We ran Stillinger-Weber (force field) on Cd₃Hg₃S₅Se [P3m1, #156] and found that its volume is 25 Å³ per atom.
When IrCo [R3̄m, #166] is calculated with DFT (PBEsol), the lattice constant a is 2.635 Å, the lattice constant c is 12.42 Å, the density is 16.76 g/cm³ and the mean distance to the nearest neighbour is 2.568 Å.
We ran GFN1-xTB (tight binding) on SnSi2 [I-4m2] (-0.8% biaxial strain in the (110) plane) (remark: without LO-TO splitting) and found that its highest zone-center phonon frequency is 449 cm⁻¹.
When Nb3Pb [Pm-3n] (on the lattice of Nb3Al) is calculated with DFT (r2SCAN) (remark: doubtful: the average over energy may be far from the value at the Fermi level itself, and can even change the other way), the density of states within about 0.2 eV of the Fermi level is 1.191 states/eV per atom.
In experiments on unstrained TiCo2Sn (Fm-3m), the volume is 14.02 Å³/atom (diffraction). When full-Heusler TiCo₂Sn (+1% uniaxial strain along [110]) is calculated with DFT (PBEsol), the volume is 14 Å³ per atom.
We ran PBE+U on CrFe₂F₉ [P3̄m1, #164] and found that its lattice constant a is 5.503 Å and its lattice constant c is 6.738 Å.
When ZnF2 (P42/mnm) is measured, the formation enthalpy is -764.9 kJ/mol (298 K). When ZnF₂ [Pbcn, #60] is calculated with DFT (r2SCAN), the formation energy is -2.6 eV per atom.
We ran GW (G0W0 from PBE) on ordered Hf₀.₇₅Zr₀.₂₅O₂ [P1, #1] and found that its calculated band gap is 5.7 eV.
When HfNbTi2O8 [Cm] (+0.8% biaxial strain in the (100) plane) is calculated with DFT (r2SCAN) (remark: doubtful), the density of states within about 0.4 eV of the Fermi level is 0.273 states/eV per atom.
When Pt₂Pd₂GeSi₃ [Pm, #6] (at 10 GPa) is calculated with DFT (LDA), the density of states within about 0.2 eV of the Fermi level is 0.240 states/eV per atom.
When ZrSe₂ [P4₂/nmc, #137] is calculated with vdW-DF-cx (remark: doubtful: the result may have an error that comes from the set-up or the analysis), the mean electron effective mass is 0.21 electron masses.
When AlB₇N₈ [Cm, #8] (+1% biaxial strain in the (001) plane) is calculated with DFT (PBE), the longest distance from Al to its first shell of neighbours is 1.822 Å and the strain normal to the (001) plane is -0.300 %.
We ran DFT (PBE) on Zr₂As₃PS₁₂ [Pm, #6] and found that its volume is 28 Å³ per atom.
We ran DFT (PBEsol) on ordered TiSi₀.₇₅Ge₀.₂₅ [Pmmm, #47] (+1% biaxial strain in the (010) plane) and found that its lattice constant a is 3.665 Å, its lattice constant b is 4.160 Å, its lattice constant c is 15.33 Å, its density is 4.951 g/cm³, its mean distance to the nearest neighbour is 2.643 Å and its shortest distance from Si to its first shell of neighbours is 2.624 Å.
When Sr₂HfMnO₆ [P4/mmm, #123] (at 15 GPa) is calculated with DFT (PBEsol) (remark: not the ground state), the net magnetic moment is 0.3 μB per atom.
When tetragonal PbTiO₃ is calculated with GW (G0W0 from PBE), the calculated smallest direct gap is 3.801 eV.
We ran MACE-MPA-0 (machine-learned potential) on Pb2LaNbO6 [C2/m] (+1% biaxial strain in the (010) plane) and found that its energy relative to the unstrained cell is 1.588 meV/atom and its mean in-plane stress, positive in tension is 1.573 GPa.
We ran DFT (PBE) on tetragonal BaTiO3 [P4mm] (+2.4% uniaxial strain along [001]) and found that its energy relative to the unstrained cell is 0.846 meV/atom and its uniaxial stress, positive in tension is 0.978 GPa.
When HfZrWMo₃ [R3m, #160] (-3% biaxial strain in the (0001) plane) is calculated with DFT (PBE), the density of states within about 0.2 eV of the Fermi level is 0.491 states/eV per atom.
Measurements on unstrained HfN (Fm-3m) find a density of 14 g/cm³ (theoretical density). We ran DFT (PBEsol) on HfN [P6₃/mmc, #194] (+1.2% uniaxial strain along [0001]) and found that its lattice constant a is 3.124 Å, its lattice constant c is 5.465 Å, its density is 13.84 g/cm³, its mean distance to the nearest neighbour is 2.263 Å, its shortest distance from N to its first shell of neighbours is 2.263 Å and its longest distance from N to its first shell of neighbours is 2.263 Å.
When Hf₂Zr₂NbN₅ [R3̄m, #166] is calculated with vdW-DF2, the density of states within about 0.2 eV of the Fermi level is 0.370 states/eV per atom.
When BiNbTe₄ [Imma, #74] (-0.5% biaxial strain in the (010) plane) is calculated with DFT (r2SCAN), the volume is 35 Å³ per atom.
We ran DFT (LDA) on HfSnS₄ [P3̄m1, #164] and found that its elastic constant C33 is 41.50 GPa, its elastic constant C44 is 11.69 GPa and its Poisson's ratio (Hill average) is 0.231.
We ran PET-OMat-S (machine-learned potential) on Cs₂AuTlI₆ [P4/mmm, #123] and found that its formation energy is -0.9 eV per atom.